First-principles data

tetragonal Cs2Ge2Cl3I3 in P-4m2, constrained to the Cs2Sn2Cl3I3 lattice | HSE06@PBE | calculated smallest direct gap 1.511 eV
YScN2 in P4/mmm | PBE0 | calculated smallest direct gap 1.708 eV
Al2AsP in P-4m2, -3% uniaxial strain along [001] | GW (G0W0@PBEsol) | calculated smallest direct gap 1.765 eV
β-Si3N4 in P6_3/m, -1.6% [0001] uniaxial strain | GGA-PBE | calculated smallest direct gap 4.675 eV [experiment: unstrained Si3N4 (Fd-3m): band gap = 4.85 eV (powder, soft X-ray emission and absorption)]